DFT results

With HSE06, we obtain for Ni4Mg3In5 (space group P-43m) a mean atomic volume of 19 Å^3/atom.
Calculations on fluorine (F) (space group I4/m, #87) (at 1 GPa) with HSE06+D3(BJ) yield a calculated VBM–CBM gap of 6.7 eV.
Calculations on HfTi₂CuAu₂Al₃ (space group Amm2, #38) with optB88-vdW yield a mean atomic volume of 17 Å^3/atom.
Calculations on dicalcium silicate (Ca₂SiO₄) (space group P2₁/m, #11) with LDA (remark: doubtful) yield a v_L (polycrystal) of 7.396 km s⁻¹, a transverse sound velocity v_t of the polycrystalline aggregate of 3.467 km s⁻¹ and an elastic-constant Debye temperature T_D of 501.5 K.
With HSE06, we obtain for Rb2H2S (space group I4/mmm) a calculated minimum direct band gap of 4.269 eV.
Calculations on TiSTe (space group P6₃mc, #186) with LDA yield a mean atomic volume of 21 Å^3/atom.
With LDA, we obtain for Ba₂Zn₄Al₂SiGe (space group Amm2, #38) a mean atomic volume of 20 Å^3/atom.
Calculations on La5YO9 (space group P3m1) with HSE06 yield a calculated minimum direct band gap of 5.366 eV.
Calculations on K4SeTe (space group R-3m) (on the lattice of Rb4SeTe) with HSE06 yield a calculated VBM–CBM gap of 2.5 eV.
With HISS, we obtain for B6P2AsSb3 (space group P3m1) (-2.4% biaxial strain in the (10-10) plane) a calculated VBM–CBM gap of 0.5 eV.
Calculations on cubic CaZrF6 (space group Fm-3m) with rev-vdW-DF2 (remark: without LO-TO splitting) yield a highest optical phonon frequency at Γ of 618 cm-1. When CaZrF6 (Fm-3m) is measured, the highest zone-centre phonon is 637 cm⁻¹ (powder, 295 K, micro-Raman).
Calculations on WTlOBr₄ (space group C2/m, #12) (+1.6% biaxial strain in the (100) plane) with r²SCAN yield a near-Fermi-level density of states (DOS, window half-width ≈ 0.2 eV) of 0.871 states/eV per atom.
Calculations on MgHg2Zn2S5 (space group R3m) with PBEsol (remark: doubtful) yield a mean clamped-ion dielectric constant of 7.163, an average κ_L at 300 K of 2.377 W/m-K, a phonon thermal conductivity perpendicular to the c-axis at 300 K of 3.184 W/m-K, an isotopically pure lattice thermal conductivity κ_pure at 300 K, averaged over x, y and z of 2.432 W/m-K and a polarization-averaged long-wavelength refractive index of 2.676.
Calculations on Ag₂Cu₃Al₂ (space group C2/m, #12) with r²SCAN yield an average distance from Ag to its 13 nearest neighbors of 2.846 Å.
With LDA, we obtain for 1T-vanadium ditelluride (space group P-3m1, #164) a near-Fermi-level density of states (DOS, window half-width ≈ 0.2 eV) of 0.868 states/eV per atom, an average band velocity magnitude at E_F of 2.484 10⁵ m/s, a spin polarization P close to the Fermi level of 7.02 % and a maximum atom-resolved spin moment of 0.675 Bohr magnetons.
Calculations on CaCdSn₃O₈ (space group Cm, #8) (on the lattice of SrCaSn3O8) with PBEsol (remark: without LO-TO splitting) yield a highest optical phonon frequency at Γ of 581 cm-1.
Calculations on SrLaCuIn (space group F-43m, #216) (on the lattice of SrLaAuIn) with HSE06 yield a calculated VBM–CBM gap of 0.0 eV.
Calculations on SiC (space group Amm2) with PBEsol yield a mean atomic volume of 11 Å^3/atom. As measured, SiC (24-layer polytype, R3m) has a volume of 10.37 Å³/atom (diffraction).
With PBEsol, we obtain for Hf2NbAs (space group P4/mmm) a mean atomic volume of 18 Å^3/atom.
Calculations on Heusler Co2MnSb (space group Fm-3m) with HSE06 yield a mean atomic volume of 13 Å^3/atom.
Calculations on InGa2NAs2 (space group Imm2) (+2.25% shear strain between [100] and [001]) with r²SCAN (remark: without LO-TO splitting) yield a highest optical phonon frequency at Γ of 444 cm-1.
Calculations on ordered InSe₀.₅S₂.₅ (space group P1, #1) with r2SCAN+D3(BJ) yield a reciprocal of the direction-averaged inverse hole effective mass of 1.396 mₑ, a Γ-point frequency of the computational cell's topmost phonon branch of 474.6 cm-1 and an alloy formation enthalpy from the P1 parent compounds InSe₃ and InS₃ of -3.113 meV/atom.
With PET-MAD-S 1.6 (machine-learned potential), we obtain for BeAg₂SnSe₄ (space group I-4, #82) an E_form of -0.5 eV/atom.
Calculations on Sr2NH (space group P-3m1) with r²SCAN yield a lowest optical phonon frequency at Γ (imaginary shown as negative) of 111.5 cm-1.
With LDA, we obtain for Ge₆SiC (space group P3m1, #156) (+1.5% biaxial strain in the (0001) plane) a near-Fermi-level density of states (DOS, window half-width ≈ 0.2 eV) of 0.089 states/eV per atom, an energy relative to the unstrained structure of 5.311 meV/atom and an average in-plane stress (σ_xx + σ_yy)/2 (tensile > 0) of 2.941 GPa.
With HSEsol, we obtain for MgZnO2 (space group C2/m) (at 5 GPa) a calculated VBM–CBM gap of 4.1 eV. As measured, Mg0.5Zn0.5O (alloy) has a band gap of 4.5 eV (film, metastable solid solution).
Calculations on NbZrN (space group P4/nmm, #129) with r²SCAN yield a ρ_calc of 7.370 g/cm³, a mean NN distance of 2.215 Å, a length of lattice vector a of 3.120 Å, a unit cell dimension c of 9.173 Å and an average distance from the Zr site to its first coordination shell of 2.233 Å.
Calculations on HfNb₅C₃N₃ (space group P3m1, #156) with MACE-MPA-0 (machine-learned potential) (remark: without LO-TO splitting) yield a highest optical phonon frequency at Γ of 667 cm-1.
With LDA, we obtain for iron(III) oxide (Fe₂O₃) (space group R-3c, #167) a near-Fermi-level density of states (DOS, window half-width ≈ 0.4 eV) of 0.887 states/eV per atom, a spin polarization P close to the Fermi level of -74.82 % and a maximum atom-resolved spin moment of 0.937 Bohr magnetons. Experimentally, Fe2O3 (R-3c) has an ordered moment of 5 μB (α, corundum, for Fe).
Calculations on Mg₃Zn₃S₄Te₂ (space group P3m1, #156) with LDA (remark: doubtful: the cell isn't fully relaxed) yield a mean atomic volume of 23 Å^3/atom.
Calculations on Cd₂PbS₂Te (space group I-4m2, #119) with SevenNet-l3i5 (machine-learned potential) yield a mean atomic volume of 33 Å^3/atom.
With PBEsol, we obtain for CeNiAs (space group P6₃/mmc, #194) (remark: without LO-TO splitting) a highest optical phonon frequency at Γ of 273 cm-1.